Calculated properties

Crystal; Symmetry; Method; Remark; Result; experimental value
Ba₂Th₅Si₁₂(0001) slab; P6/mmm; r2SCAN+rVV10; -; WF 3.13 eV; -
Sr in a 10 nm thick Ga₁₇In₁₉N₃₆ layer; -; VASP (PBE); -; "defect level position above Ev 0.4096 eV; log10 of the SRH recombination lifetime -4.28 s; log₁₀ of the internal quantum efficiency at a current density of 10 A/cm² 1.90 %"; -
CaMg₂Cl₆(0001) slab; P3̄1m; band alignment in G0W0 (on r2SCAN's bands); -; "E_vac − E_VBM at the G0W0 level 10.23 eV; one-shot GW electron affinity at the most stable facet 1.62 eV"; -
Y₂Ni₂I; R3̄m; r2SCAN+rVV10; -; computed band gap 0.00 eV; -
CsTaO₃ (cesium metatantalate); Pbcm; r2SCAN meta-GGA; -; volume 20.9 Å³/atom; -
threefold oxygen vacancy next to both dopants in (Nb, Si) co-doped HfO₂ at Δμ(O) = −3 eV; -; VASP (PBEsol, Makov-Payne); Fermi level 2 eV below the conduction edge; formation energy of the defect 2.90 eV; -
CaLa2Ir3Sn3; Amm2; DFT (PBE); -; "mass density 10.07 g/cm³; cohesive energy Ec 5.37 eV/atom; N(EF) 0.47 per eV per atom"; -
ScAlCO; R3̄m; r2SCAN+rVV10; -; volume 11.6 Å³/atom; volume = 11.55 Å³/atom (293 K, diffraction)
La₂TeS₂; P3̄m1; r2SCAN+rVV10, with faces that a learned potential relaxed and DFT didn't; -; E_form of a 5 nm particle from MLFF-relaxed slabs not re-relaxed in DFT -2.187 eV/atom; -
diamond C(111) surface with 2/3 ML H and 1/3 ML OH at a strain of −1.5%; -; DFT (PBEsol); -; surface grafting energy 0.310 eV per site; -
CeThAsTe₂; Cmcm; r2SCAN meta-GGA; -; volume 32.7 Å³/atom; -
crystal of SnSe with sodium doping of 10^18.5 per cm³, thermally annealed at 250 °C following 300 °C growth at anion share 1 under hydrogen at 10^−2 bar; -; VASP (PBEsol with hybrid band edges); an upper limit; log10 of the compensating charge density in cm⁻³ 12; -